Calculated properties

| compound | symmetry | functional | atomic volume [Å^3/atom] | expt. |
|---|---|---|---|---|
| Y4CoAu3Pb4 intermetallic | No. 215 | GGA-PBEsol | 24.7 | - |
| nickel zinc antimonide (NiZnSb) | No. 129 | r²SCAN | 16.6 | - |
| CuMn2O4 (copper manganite) | No. 74 | r2SCAN+U | 10.5 | CuMn2O4 (Fd-3m): volume = 10.25 Å³/atom (diffraction) |
| As8 Ga32 N1 P23 | No. 111 | r2SCANh | 20.4 | - |
| C2 Mg1 N3 Ti4 | No. 71 | r²SCAN | 9.8 | - |
| Ca1 H3 I1 O6 | No. 146 | r2SCAN+rVV10 | 11.4 | - |
| niobium iron cobalt silicide (Nb2Fe2CoSi) | No. 63 | r²SCAN | 13.4 | - |
| niobium rhodium telluride (Nb2Rh9Te2) | No. 107 | r²SCAN | 16.5 | - |
| G-phase Ta6Co16Si7 | - | r²SCAN | 11.9 | - |
| copper aluminum germanide (Cu2Al2Ge) | No. 164 | r²SCAN | 15.2 | - |
| Sr16HgHf7O32 | P2/m | r²SCAN | 15.3 | - |
| cesium hafnium nickel arsenide (Cs2HfNiAs2) | No. 115 | r2SCAN+rVV10 | 35.9 | - |